Computed values

crystal  symmetry  observed  method  computed E_gap [eV]
LuBiF₆  Pmn2₁  -  HSE06 hybrid DFT  6.98
K₂PtAs₂  Cmcm  -  r2SCAN meta-GGA  0.00
Pb₂ZnTeO₆  R3̄  -  r²SCANh  2.91
LiLuO₂  Pnma  -  HSE06 hybrid DFT  6.12
HfF4  I4/mmm  -  HSE06 hybrid DFT  7.46
La₂NiRhO₆  P2₁/c  -  HSE06 hybrid DFT  1.67
CsMg6Se6Br  Imm2  -  r²SCANh  3.73
KTlI₂  R3̄m  -  HSE06 hybrid DFT  3.80
VS₂I₂  P1̄  -  r²SCAN+rVV10  1.31
LiAlSe2  Pmc21  LiAlSe2 (Pna21): band gap = 3.6 eV (powder, optical band gap)  HSEsol  3.30
NaInS₂  R3̄m  band gap = 2.3 eV  HSE06 hybrid DFT  2.81
Fe4(PO4)3(OH)3  C2/c  -  r²SCAN+U  2.61
ZnFe2Se4  I-4  -  r²SCAN+rVV10  0.70
Rb₂NaGaAs₂  Ibam  -  HSEsol  1.52
KOsO₄Cl  F4̄3m  -  HSE06 hybrid DFT  2.93
ZrTiI4  Pmn21  -  HSE06 hybrid DFT  1.08